MoPO5 (P4/n, no. 85), neutral Mo vacancy defect, 28-atom supercell
functional: HSE06
calculated energy gap between occupied and unoccupied states: 1.994 eV
total magnetization of the cell: 2 Bohr magnetons
highest spin moment of any atom: 1.523 Bohr magnetons

W2CoNi (Pmmm)
functional: r2SCAN
electronic DOS in a window of about ±0.4 eV centered on the Fermi energy: 0.684 states/eV per atom

TiTaC2 (titanium tantalum carbide) (P4/mmm, no. 123)
functional: r2SCAN
unit-cell parameter a: 3.122 Å
unit-cell parameter c: 4.390 Å

Bi2Nb2TeSe7 (Pm, no. 6)
functional: SCAN
remark: doubtful: it includes the strain energy of another functional's geometry
excess enthalpy over a mechanical mixture of Pmn21 BiNbTe4 and Pmn21 BiNbSe4: 3.140 meV per atom

SrCaCd4Sb4 (strontium calcium cadmium antimonide) (C2/m, no. 12), (010) face, 4.7-Å-thick slab
functional: AM05
calculated min. direct gap: 1.584 eV

ordered AlP0.5As0.5 (P3m1, no. 156), neutral antisite P on the Al sublattice (site 3 of 6), 48-site supercell, all Δμ = 0 relative to the elemental phases
functional: MACE-MPA-0 (machine-learned potential)
E_form: 1.95 eV

ordered W0.5Mo0.5Se2 (Pmmn, no. 59), freestanding sheet, number of layers: 1
functional: BLYP
calculated min. direct gap: 1.515 eV
measured: bulk W0.5Mo0.5Se2 (alloy, P63/mmc): smallest direct gap = 1.6 eV (80 K, reflectance)

TiCoSi (titanium cobalt silicide) (Pnma, no. 62), (010) face, 5.5-Å-thick slab
functional: LDA
electronic DOS in a window of about ±0.2 eV centered on the Fermi energy: 0.780 states/eV per atom

GeSb2SeTe3 (R3m, no. 160)
functional: PET-MAD-S 1.6 (machine-learned potential)
remark: doubtful: it includes the strain energy of another functional's geometry
ΔE_f: -0.12 eV atom⁻¹

cobalt monoboride (Pnma, no. 62)
functional: PBEsol
unit-cell parameter a: 5.078 Å
b: 3.050 Å
unit-cell parameter c: 3.884 Å
measured: a = 5.243, b = 3.037, c = 3.948 Å (diffraction, on the paper's own axes)

Ag5Cl3Br2 (Immm), (100) surface, 3.9 Å film
functional: PBEsol
average distance from each atom to its closest neighbor: 2.425 Å
separation of the film's two opposite outermost atomic planes: 5.308 Å
shortest interatomic distance d_min: 2.377 Å

ordered In0.25Al0.75As (Cm, no. 8)
functional: r2SCAN
calculated energy gap: 1.75 eV

TaWMo2P4 (Amm2), S substituting for P (next to 3 Mo, 1 Ta and 2 W), 12.5% S
functional: MS2
electronic DOS in a window of about ±0.4 eV centered on the Fermi energy: 0.463 states/eV per atom

HfTi3N4 (R-3m), neutral Ti vacancy (site 2 of 2), 32-atom cell, from the pure elements
functional: PET-MAD-S 1.6 (machine-learned potential)
E_form: 2.99 eV

In3Te4 (indium telluride) (R-3m, no. 166), Se incorporated on the Te sublattice (3-fold site), 1 in every 16 substituted
functional: r2SCAN+D3(BJ)
electronic DOS in a window of about ±0.4 eV centered on the Fermi energy: 0.220 states/eV per atom

SrZn2Sb2 (P-3m1)
functional: WC
electronic DOS in a window of about ±0.4 eV centered on the Fermi energy: 0.045 states/eV per atom

WSSe (R3m, no. 160), freestanding sheet, 3L
functional: PBE+D3(BJ)
remark: doubtful
E_vac − E_VBM: 5.60 eV

HgZnSeTe (P3m1, no. 156)
functional: rSCAN
remark: doubtful: the gap is so narrow that the bands may be inverted
harmonic average of the effective mass of holes over crystal directions: 0.103 m₀

Ca6MnN5 (calcium manganese nitride) (P63/mcm, no. 193), neutral interstitial F atom, 24-site supercell, all Δμ = 0 relative to the elemental phases
functional: PBEsol
E_form: -4.17 eV

Co2Pd (Immm), (001) surface, 4.0 Å film
functional: PBEsol
electronic DOS in a window of about ±0.2 eV centered on the Fermi energy: 1.662 states/eV per atom
spin polarization P close to the Fermi level: -82.78 %
highest spin moment of any atom: 1.930 Bohr magnetons

hexagonal gallium(II) sulfide, Hg incorporated on the Ga sublattice, doped with 25% mercury
functional: MS2
remark: doubtful
calculated largest spacing between adjacent energy levels near the Fermi level: 1.189 eV
measured: undoped GaS (P63/mmc): band gap = 2.55 eV (derivative of transmittance and reflectance spectra)

PbZnTe2 (lead zinc telluride) (P63mc, no. 186), freestanding sheet, 3L
functional: r2SCAN+D3(BJ)
remark: doubtful
electron affinity (EA): 4.04 eV

Li3In2CoO6 (lithium indium cobalt oxide) (C2/m, no. 12)
functional: PBE+U
remark: doubtful
electron band mass: 2.05 m₀

geikielite (magnesium titanate) (R-3, no. 148)
functional: BLYP
calculated min. direct gap: 3.602 eV
measured: band gap = 3.7 eV (geikielite)

zinc-blende GaP (F-43m)
functional: HSE06@PBE
calculated energy gap: 2.22 eV
measured: band gap = 2.26 eV (approximate)

Hf2S2SeTe (P3m1), Cl substituting for Te, 1 in 4
functional: r2SCAN+D3(BJ)
unit-cell parameter a: 3.706 Å
unit-cell parameter c: 12.43 Å
avg. dopant–NN distance (3 neighbors): 2.644 Å
relative change in volume per atom: -1.756 %

L21 MnFe2Si(110), 5.8-Å-thick slab
functional: LDA
average distance from each atom to its closest neighbor: 2.320 Å
separation of the film's two opposite outermost atomic planes: 3.946 Å
shortest interatomic distance d_min: 2.277 Å

intermetallic NbMo5(100) (P2/m, no. 10), 11.0-Å-thick slab
functional: PBE
calculated energy gap: 0.00 eV

ordered PbS0.2Se0.8(010) (Immm, no. 71), 6.2-Å-thick slab
functional: PBE
electron affinity (EA): 3.16 eV

monoclinic Fe3Se4 (C2/m)
functional: MACE-MPA-0 (machine-learned potential)
average volume per atom: 16.4 Å³/atom
measured: volume = 17.70 Å³/atom (diffraction)

TiMoN2 (P-3m1), (10-10) surface, 7.4 Å film
functional: PBE
electronic DOS in a window of about ±0.2 eV centered on the Fermi energy: 0.595 states/eV per atom

rock-salt magnesium oxide(110), 11.9-Å-thick slab
functional: HSEsol
E_vac − E_VBM: 5.56 eV
measured: MgO (Fm-3m): ionisation energy = 6.7 eV (MIES)